Simulation summary

With DD-PBE0, we obtain for XeF2 [I4/mmm] (+0.75% uniaxial strain along [001]) a calculated band-gap energy of 7.25 eV.
With DFT (PBEsol), we obtain for Ruddlesden–Popper Ba3Hf2S7 [I4/mmm] (+3.6% shear strain between [110] and [001]) a calculated band-gap energy of 0.55 eV.
Calculations on RbScS2 [P6_3/mmc] with r2SCAN+D3(BJ)+SOC yield a calculated band-gap energy of 2.11 eV.
With HSE06 hybrid DFT, we obtain for Cu3SbTe4 [Pmm2] (Amm2 order) a calculated band-gap energy of 0.00 eV.
With TM, we obtain for ScICl [C2/m] a calculated band-gap energy of 0.00 eV.
With HSE06 hybrid DFT, we obtain for Ti2Ru7 [Fmmm] (on the lattice of Ti2Al7) a calculated band-gap energy of 0.00 eV.
Calculations on cotunnite (lead chloride) (+0.75% shear strain between [010] and [100]) with evGW@r2SCAN yield a calculated band-gap energy of 5.80 eV. Experimentally, unstrained PbCl2 (orthorhombic, Pnma) has a band gap of 4.86 eV (5 K, from n=1 and n=2 excitons, assumed hydrogenic, exciton series).
With DFT (PBEsol), we obtain for CuZr [Cm] (-4.5% uniaxial strain along [001]) a calculated band-gap energy of 0.00 eV.
With HSE06 hybrid DFT, we obtain for scheelite hafnium germanate (+2.4% biaxial strain in the (110) plane) a calculated band-gap energy of 5.94 eV.
Calculations on C10H6Br2AgI4N2 [P-1] (at 2 GPa) with r2SCAN+D3(BJ) yield a calculated band-gap energy of 0.00 eV.
Calculations on Ca4Ag3Ge [R-3m] (-0.8% uniaxial strain along [11-20]) with r2SCAN meta-GGA yield a calculated band-gap energy of 0.00 eV.
With M06-SX, we obtain for In3GaTeSe2S [P2/m] (+1.5% shear strain between [100] and [010]) a calculated band-gap energy of 1.33 eV.
Calculations on C8H9NSe [P-1] with HSE06+D3(BJ) (remark: doubtful: the cell isn't fully relaxed) yield a calculated band-gap energy of 3.01 eV.
Calculations on Au3In2 [R-3m] with HSE06 hybrid DFT yield a calculated band-gap energy of 0.00 eV.
With HSE06 hybrid DFT, we obtain for MgCd2Zn3S6 [P3m1] (P3m1 order with 21% unlike pairs) a calculated band-gap energy of 2.52 eV.
Calculations on BiSbSe2Te [R-3m] with mBEEF yield a calculated band-gap energy of 0.80 eV. Experimentally, BiSbSe2Te (alloy, R-3m) has a band gap of 0.16 eV (300 K, onset of infrared transmittance).